DFT results

According to SevenNet-0 (machine-learned potential), CoAuSn<sub>8</sub> intermetallic in C222, #21 (-3% uniaxial strain along [100]) has a volume of 25 A^3/atom.
According to PET-OMat-S (machine-learned potential), TiTaAl<sub>6</sub> intermetallic in C2/m, #12 has a heat of formation of -0.4 eV atom⁻¹.
At the DFT-PBE level, Ca<sub>4</sub>PVS<sub>8</sub> in C2/m, #12 shows an avg. NN distance at the V site (6 neighbors) of 2.359 Å.
At the WC level, Cr<sub>2</sub>MnFe intermetallic in P4/mmm, #123 (remark: doubtful) shows a mean Fermi velocity ⟨v<sub>F</sub>⟩ of 1.683 10⁵ m/s.
According to PBE+D3(BJ), delafossite AgAlO2 in R-3m (remark: doubtful) has a reciprocal of the direction-averaged inverse hole effective mass of 1.304 mₑ.
According to revPBE, GeScInSe4 in I-4m2 (+2% biaxial strain in the (001) plane) has a volume of 27 A^3/atom.
At the DFT-PBEsol level, FeCoPtNi intermetallic in Pmmm, #47 (-0.8% uniaxial strain along [001]) shows an a-axis lattice constant of 3.596 Å, a unit-cell edge length b of 3.617 Å, a c-axis lattice parameter of 3.653 Å, a crystallographic density D<sub>x</sub> of 12.88 g/cm^3, a mean nearest-neighbour distance of 2.550 Å and a shortest Co–neighbor distance in the first coordination shell of 2.550 Å.
Experiment gives NiCr2O4 (Fd-3m) an optical gap of 1.8 eV (spinel, ceramic, 298 K, direct-transition plot, UV-Vis absorption). At the DFT-PBE level, cubic NiCr<sub>2</sub>O<sub>4</sub> shows a theoretical energy gap of 0.0 eV.
At the DFT (LDA) level, NbMnSi in P-62m (+3% biaxial strain in the (0001) plane) shows a net spin moment of 0.2 μ_B/atom.
According to PBE+D3(BJ), CuO4I in I-42m (remark: doubtful) has a mean nearest-neighbour distance of 1.875 Å, an a-axis lattice constant of 4.824 Å, a c-axis lattice parameter of 7.298 Å and an avg. NN distance at the Cu site (4 neighbors) of 1.987 Å.
At the DFT-PBE level, the cadmium zinc telluride CdZnTe<sub>2</sub> in P3m1, #156 (+0.5% biaxial strain in the (0001) plane) shows a reciprocal of the direction-averaged inverse hole effective mass of 0.180 mₑ, an E<sub>strain</sub> of 0.307 meV atom⁻¹ and an avg. in-plane stress (+ = tension) of 0.372 GPa.
At the DFT (LDA) level, a freestanding sheet of SnSSe shows a theoretical direct band gap of 1.039 eV.
At the DFT-r2SCAN level, the sodium lithium niobium oxide NaLiNb<sub>2</sub>O<sub>6</sub> in R3, #146 shows a reciprocal of the direction-averaged inverse hole effective mass of 2.479 mₑ.
At the DFT-PBEsol level, the calcium iron hydride Ca<sub>2</sub>FeH<sub>6</sub> in Fm-3m, #225 shows a Poisson's ratio (Voigt–Reuss–Hill average) of 0.203, a longitudinal sound velocity v<sub>l</sub> (polycrystalline) of 6.652 km/s, a v<sub>t</sub> (polycrystal) of 4.063 km/s and a Θ<sub>D</sub> (elastic) of 636.9 K.
As measured, AlAs (F-43m) has a volume of 22.67 Å³/atom (diffraction). According to rSCAN, zinc-blende AlAs has a volume of 23 A^3/atom.
At the DFT-PBE level, Cu<sub>2</sub>CdSiO<sub>4</sub> in P-3m1, #164 shows a volume of 13 A^3/atom.
In experiments on unstrained InGaP2 (phase not stated), the band gap is 1.8 eV. At the PBE0 level, the indium gallium phosphide InGaP<sub>2</sub> in P-4m2, #115 (on the lattice of InGaAs2) shows a theoretical energy gap of 1.6 eV.
At the DFT (LDA) level, a freestanding sheet of cadmium tin oxide CdSn<sub>3</sub>O<sub>4</sub> (+2% uniaxial strain in its plane, at right angles to a shortest lattice vector, other dimensions held) (remark: doubtful) shows a reciprocal of the direction-averaged inverse hole effective mass of 3.168 mₑ.
According to DFT-PBEsol, MnFeCo<sub>2</sub>Ni<sub>4</sub> intermetallic in C2/m, #12 has a volume of 11 A^3/atom.
At the DFT-PBEsol level, CrP in F-43m shows a net spin moment of 1.1 μ_B/atom.
According to rev-vdW-DF2, the magnesium tin oxide MgSn<sub>3</sub>O<sub>4</sub> in Amm2, #38 has a reciprocal of the direction-averaged inverse hole effective mass of 0.919 mₑ.
At the rVV10 level, 2H graphite (C) (+3.38% shear strain between [1-100] and [11-20]) shows an E<sub>strain</sub> of 13.58 meV atom⁻¹ and a shear stress component of 14.45 GPa.
According to MACE-MPA-0 (machine-learned potential), Na<sub>2</sub>BiSbO<sub>6</sub> in R3, #146 (-1% biaxial strain in the (0001) plane) has an E<sub>strain</sub> of 2.065 meV atom⁻¹ and an avg. in-plane stress (+ = tension) of -2.381 GPa.
In the lab, TaN (phase not stated) shows a bulk modulus of 288 GPa. According to DFT-r2SCAN, the tantalum nitride TaN in P6<sub>3</sub>mc, #186 has a bulk modulus B<sub>0</sub> of 264 GPa.
At the DFT-r2SCAN level, Cs3Cl2Br in Immm shows an electron effective mass m* of 0.39 mₑ.
According to rev-vdW-DF2, Sn<sub>3</sub>GeO<sub>4</sub> in P2<sub>1</sub>, #4 (-2% biaxial strain in the (010) plane) has a first-shell Ge bond distance (max.) of 1.963 Å and an ε<sub>⊥</sub> (normal to the (010) plane) of 0.252 %.
According to DFT-PBE, a freestanding sheet of GeBiInTe<sub>4</sub> (+1% biaxial strain in its plane) has an electron effective mass m* of 0.25 mₑ.
At the DFT-PBEsol level, the iron aluminum tin silicide Fe<sub>6</sub>Al<sub>2</sub>SnSi<sub>3</sub> in P3m1, #156 shows a crystallographic density D<sub>x</sub> of 5.920 g/cm^3, a mean nearest-neighbour distance of 2.391 Å, an a-axis lattice constant of 4.991 Å, a c-axis lattice parameter of 7.696 Å and an avg. NN distance at the Al site (6 neighbors) of 2.473 Å.
According to rigid-ion Morse (force field), MgO in Fm-3m (-2.4% biaxial strain in the (001) plane, other dimensions held) has an E<sub>strain</sub> of 15.20 meV atom⁻¹ and an avg. in-plane stress (+ = tension) of -11.48 GPa.
According to LDA (VWN), NiAs-type PtSb in P63/mmc (+2% biaxial strain in the (11-20) plane) has a density of states N(E) averaged over approximately E<sub>F</sub> ± 0.2 eV of 0.512 states/eV per atom.
According to DFT (LDA), SnSiGeO<sub>6</sub> in P1, #1 (+2.4% biaxial strain in the (010) plane, other dimensions held) has an electron effective mass m* of 0.48 mₑ.
At the GFN1-xTB (tight binding) level, SnSi<sub>4</sub>C<sub>5</sub> in R3m, #160 (+4.5% shear strain between [1-100] and [0001]) shows a reciprocal of the direction-averaged inverse hole effective mass of 1.144 mₑ, an E<sub>strain</sub> of 6.894 meV atom⁻¹ and a shear stress component of 4.236 GPa.